DFT results

Within PBE, V2Ru3Sb4 (space group P63/mmc) is found to have a maximum local spin moment of 1.190 μ_B.

Within rev-vdW-DF2, orthorhombic NbMnS₄ (space group Amm2, orthorhombic) (+1.6% biaxial strain parallel to (100)) is found to have a maximum local spin moment of 2.492 μ_B and a ⟨σ∥⟩ (tension positive) of 2.611 GPa.

Within PBE, tetragonal CoCdO₂ (space group P4̄m2, tetragonal) (under uniaxial strain of +1% in the [110] direction) is found to have a maximum local spin moment of 2.220 μ_B.

rhombohedral Ni₃SO₆ (space group R3, rhombohedral) (+1.5% biaxial strain parallel to (0001), zero out-of-plane strain) was studied in LDA+U (remark: not the ground state), where its maximum local spin moment equals 1.708 μ_B.

monoclinic HfCrAgS₄ (space group P2/m, monoclinic) (under uniaxial strain of +1.6% in the [100] direction) was studied in r²SCAN, where its maximum local spin moment equals 2.761 μ_B.

Within PBEsol, a sheet of MnBr2 (+1% biaxial strain in its plane) is found to have a maximum local spin moment of 4.307 μ_B, a strain energy of 0.979 meV/atom and an average in-plane stress (tensile positive) of 0.423 N/m.

orthorhombic Cr₄Ti₄CN₇ (space group Amm2, orthorhombic) was studied in PBE (remark: doubtful), where its maximum local spin moment equals 2.325 μ_B.

AgFeF3 (space group Pnma) was studied in PBE+U, where its maximum local spin moment equals 3.770 μ_B.

Na3VGe2O7 (space group P63/mmc) was studied in r²SCAN, where its maximum local spin moment equals 1.880 μ_B.

trigonal ReTaSe₃Te (space group P3m1, trigonal) (under 1.5 GPa) was studied in PBE+D3(BJ) (remark: doubtful), where its maximum local spin moment equals 0.308 μ_B.

rhodochrosite (MnCO₃) (space group R3̄c, rhombohedral) was studied in r²SCAN (remark: not the ground state), where its maximum local spin moment equals 4.584 μ_B. As measured, it has an ordered moment of 5 μB (calcite, for Mn).

Within PBE, monoclinic Co₃Mn₉Sc₂P₇ (space group Pm, monoclinic) is found to have a maximum local spin moment of 2.450 μ_B.

Within PBE+U, cubic Ga₂Co₆Eu₃ (space group Im3̄m, cubic) is found to have a maximum local spin moment of 6.800 μ_B.

monoclinic Mn₅O₈ (space group C2/m, monoclinic) (+2% biaxial strain parallel to (001), zero out-of-plane strain) was studied in PBEsol (remark: doubtful: this method may have relaxed the cell to another structure than the given one), where its maximum local spin moment equals 4.021 μ_B, its strain energy equals 7.189 meV/atom and its ⟨σ∥⟩ (tension positive) equals 6.073 GPa. Experiment gives unstrained Mn5O8 (C2/m) an ordered moment of 2.4 μB (for Mn, 9 K, neutron powder diffraction).

Within HSE06@PBE, rhombohedral RuLaSrBaO₆ (space group R3, rhombohedral) (-3% biaxial strain parallel to (0001)) is found to have a maximum local spin moment of 2.002 μ_B.

Within r²SCAN, monoclinic Mn₄Li₃NaO₈ (space group C2/m, monoclinic) is found to have a maximum local spin moment of 3.710 μ_B.